tetragonal ZnPdTi2 [P4/mmm], -1% biaxial strain in the (001) plane
functional: GGA-PBEsol
lattice constant a: 3.157 Å
lattice constant c: 6.038 Å
density: 7.381 g/cm³
mean distance to the nearest neighbour: 2.691 Å
shortest distance from Zn to its first shell of neighbours: 2.686 Å
longest distance from Zn to its first shell of neighbours: 3.157 Å

enargite Cu3AsS4
functional: PET-MAD-S 1.6 (machine-learned potential)
volume: 18 Å³ per atom
lab value: volume = 18.37 Å³/atom (diffraction)

orthorhombic Co3Ir [Cmmm], +3% biaxial strain in the (001) plane
functional: SevenNet-l3i5 (machine-learned potential)
energy relative to the unstrained cell: 29.23 meV/atom
mean in-plane stress, positive in tension: 12.36 GPa

InScS3, 2D slab
functional: MACE-MPA-0 (machine-learned potential)
lowest optical phonon at the zone centre (negative if imaginary): 42.77 cm⁻¹

tetragonal InMg [P4/mmm], +1% biaxial strain in the (110) plane
functional: AM05
density of states within about 0.2 eV of the Fermi level: 0.398 states/eV per atom
mean Fermi velocity: 12.98 10⁵ m/s
energy relative to the unstrained cell: 1.414 meV/atom
mean in-plane stress, positive in tension: 0.943 GPa

rhombohedral ordered CdSn0.5Ge0.5O3 [R3]
functional: GGA-PBE
density: 6.718 g/cm³
mean distance to the nearest neighbour: 2.018 Å
lattice constant a: 5.379 Å
lattice constant c: 15.16 Å

orthorhombic CrTi2Cs3F12 [Amm2]
functional: PET-OMat-S (machine-learned potential)
remark: without LO-TO splitting
top optical phonon: 601 cm⁻¹

GaAl3N4 [Cc]
functional: GGA-PBEsol
energy of formation: -1.3 eV per atom

orthorhombic NbTi2Ge6 [C222], -3% biaxial strain in the (010) plane
functional: r2SCAN meta-GGA
volume: 15 Å³ per atom

T2-Mo5B2Si, -1.2% biaxial strain in the (001) plane
functional: GGA-PBEsol
volume: 12 Å³ per atom
lab value: unstrained Mo5B2Si (I4/mcm): volume = 12.46 Å³/atom (diffraction)

SiO2 [Ima2], +1% biaxial strain in the (001) plane
functional: GGA-PBEsol
remark: doubtful
hole mass (harmonic mean over directions): 4.000 m_e

rhombohedral CrZrCSi [R3m], on the lattice of TiCrCSi
functional: GGA-PBEsol
density of states within about 0.2 eV of the Fermi level: 0.770 states/eV per atom
mean Fermi velocity: 2.443 10⁵ m/s

monoclinic Nb2Co2MnO8 [C2/c]
functional: r2SCAN meta-GGA
largest spin moment on one atom: 4.520 μB

monoclinic Lu4O3S3 [Cm]
functional: r2SCAN+D3(BJ)
remark: doubtful: it includes the strain energy of another functional's geometry
energy of formation: -3.0 eV per atom

hexagonal dinickel germanide (Ni2Ge) [P63/mmc], on the lattice of Ni2Si
functional: GGA-PBEsol
largest spin moment on one atom: 0.000 μB

tetragonal NbTaS5 [I4mm]
functional: GGA-PBEsol
lattice constant a: 6.434 Å
lattice constant c: 11.35 Å
density: 3.068 g/cm³
mean distance to the nearest neighbour: 2.310 Å
shortest distance from S to its first shell of neighbours: 2.263 Å
longest distance from S to its first shell of neighbours: 2.347 Å

rhombohedral Co17Fe2La5 [R-3m]
functional: GGA-PBE
largest spin moment on one atom: 2.590 μB

rhombohedral CuLi2 [R3m]
functional: GGA-PBE
remark: doubtful
lattice constant c: 20.63 Å

InGaSSe [R3m]
functional: HSE06@PBE
computed smallest direct gap: 1.204 eV

monoclinic ordered Sn0.75Si0.25O2 [P2], +1% uniaxial strain along [100]
functional: GGA-PBEsol
mean electron mass: 0.21 electron masses

Ag5Pb2O6 [P-31m], -3.6% uniaxial strain along [0001]
functional: GGA-PBE
lattice constant a: 6.146 Å
lattice constant c: 6.268 Å
density: 8.501 g/cm³
mean distance to the nearest neighbour: 2.160 Å
shortest distance from Ag to its first shell of neighbours: 2.098 Å
longest distance from Ag to its first shell of neighbours: 2.314 Å
lab value: unstrained Ag5Pb2O6 (P-31m): a = 5.941, c = 6.435 Å (diffraction)

trigonal InKBr2 [P-3m1]
functional: PET-MAD-S 1.6 (machine-learned potential)
remark: without LO-TO splitting
top optical phonon: 135 cm⁻¹

CsCl-type CdAu
functional: r2SCAN meta-GGA
density of states within about 0.2 eV of the Fermi level: 0.236 states/eV per atom
mean Fermi velocity: 15.82 10⁵ m/s

cubic CrLiF3 [P213]
functional: revPBE
density of states within about 0.4 eV of the Fermi level: 0.343 states/eV per atom
spin polarisation near the Fermi level: 100 %
largest spin moment on one atom: 3.752 μB

cubic ordered PbTi0.5Zr0.5O3 [Fm-3m], on the lattice of Pb2HfZrO6
functional: r2SCAN meta-GGA
mean distance to the nearest neighbour: 2.208 Å
mean distance from the Ti site to its 6 nearest neighbours: 2.011 Å

monoclinic MnMg3O4 [C2/m], +1.5% uniaxial strain along [001]
functional: PET-OMat-S (machine-learned potential)
volume: 10 Å³ per atom

monoclinic Al6Cu3Pt [Pm], -2% uniaxial strain along [001]
functional: GGA-PBEsol
lattice constant a: 5.038 Å
lattice constant b: 4.185 Å
lattice constant c: 7.024 Å
density: 6.141 g/cm³
mean distance to the nearest neighbour: 2.467 Å
shortest distance from Pt to its first shell of neighbours: 2.484 Å

tetragonal Sn3CdO4 [P4mm]
functional: r2SCAN+rVV10
computed smallest direct gap: 1.392 eV

orthorhombic ordered Mg0.875Zn0.125Se [Cmmm]
functional: GGA-PBEsol
mean electron mass: 0.26 electron masses

monoclinic Zr5HfN6 [C2/m], +1.5% uniaxial strain along [010]
functional: GGA-PBEsol
volume: 12 Å³ per atom

Y6ScInN8 [R-3m], -3% biaxial strain in the (10-10) plane, other dimensions held
functional: PET-OMat-S (machine-learned potential)
energy relative to the unstrained cell: 33.14 meV/atom
mean in-plane stress, positive in tension: -13.43 GPa

Ca [Im-3m]
functional: PET-OMAD-S (machine-learned potential)
bulk modulus: 17 GPa
lab value: Ca (fcc, Fm-3m): bulk modulus = 17 GPa